crystal; space group; functional; remark; net magnetic moment μ [μB/atom]; measured
CuSO4; Pnma; optB86b-vdW; in its own antiferromagnetic order; 0.00; -
half-Heusler NiTiSb; -; BLYP; -; 0.00; -
NiO; Fm-3m; AM05; in its own antiferromagnetic order; 0.00; -
SmRh2; Fd-3m; optB86b-vdW; 4f moments left out; 0.00; saturation moment per atom 0.177 μB (cubic Laves)
Fe2P; P-62m; B3LYP; in its own antiferromagnetic order; 0.00; net moment 0.98 μB/atom (by magnetisation measurements, on a single crystal)
wolframite-type WNiO4; -; HSE; in its own antiferromagnetic order; 0.00; -
Ni3Ta; P21/m; revPBE; -; 0.00; -
rock salt EuS; Fm-3m; rev-vdW-DF2; -; 3.47; saturation moment per atom 3.5 μB (NaCl type, low temperature)
V6BaO11; P63/mmc; HSE06+D3; -; 0.56; -
skutterudite Ru4PrP12; -; GGA-PBEsol; 4f moments left out; 0.00; -
orthorhombic FeTe2; -; r²SCANh; -; 0.00; -
NaCrSi2O6; C2/c; revPBE+D3; in its own antiferromagnetic order; 0.00; -
Cu2CoSnS4; I-42m; vdW-DF-cx; in its own antiferromagnetic order; 0.00; -
C40 VSi2; P6422; r²SCAN+D4; -; 0.06; -
calcite-type FeCO3; -; BEEF-vdW; in its own antiferromagnetic order; 0.00; -
hexagonal FeGe; -; HSEsol; -; 1.30; FeGe (B20, P213): saturation moment per atom 0.5 μB (bulk, field-saturated helimagnet)
α-VIr; Cmmm; r²SCAN-L; -; 0.00; -
filled skutterudite Fe4LaSb12; -; LAK; in its own antiferromagnetic order; 0.00; -
MnP-type IrSi; Pnma; vdW-DF3-opt2; -; 0.00; -
C14 Laves phase Fe2Nb; P63/mmc; revTPSS; -; 0.35; -
CsTi3Bi5; P6/mmm; HSEsol; -; 0.03; -
CoLuC2; Amm2; HSEsol; -; 0.00; -
Pt2B; P63/mmc; RPBE; -; 0.00; -
half-Heusler CoTiSb; F-43m; RPBE; -; 0.00; -